According to rev-vdW-DF2, a sheet of SnSb2Te4 (R-3m) (1 layer) has a VBM depth below vacuum of 5.1 eV.
Measurements on InP (F-43m) find a volume of 25.27 Å³/atom (diffraction). According to DFT-PBEsol, rock-salt InP (Fm-3m) has a mean atomic volume of 20 Å³ per atom.
At the PBE+D3(BJ) level, a V_{Ta}× center (site 3 of 3) in triclinic Ta₃MoSe₈ (#1) (simulation box of 24 atoms) shows a mean outward relaxation of the nearest neighbours around the defect of 0.011 Å and a maximum atomic displacement in the host lattice of 0.100 Å.
According to rev-vdW-DF2, a free-standing 2D crystal of rucklidgeite (PbBi₂Te₄) (N = 2 layers) has a CBM depth below vacuum of 4.6 eV.
At the DFT-PBEsol level, a Hᵢ× center in L10 PtFe (simulation box of 32 atoms) (remark: not the ground state; doubtful) shows a largest local magnetic moment (spin contribution) of 2.806 μB.
At the r2SCAN+rVV10 level, a V_{O}× center (site 3 of 4) in monoclinic LuScSi₂O₇ (#5) (33-atom supercell, referenced to the pure elements) (remark: doubtful: it includes the strain energy of another functional's geometry) shows an energy of formation of 5.9 eV.
Experiment gives LiCl (Fm-3m) an electronic permittivity of 2.76 (square of refractive index, labelled sodium D line) and a refractive index of 1.662 (at 589 nm, 298 K). According to DFT-PBEsol, rock-salt LiCl has an average ε∞ of 3.069, a n∞ (orientational average) of 1.752 and a double refraction (ne − no) of 0.000.
According to DFT-PBE, the (100) surface of In2GaPAs2 (Imm2) (4.2 Å film) has an avg. NN distance rNN of 2.444 Å, a film thickness t from the outermost nuclear positions of 2.712 Å and a minimum interatomic distance of 2.312 Å.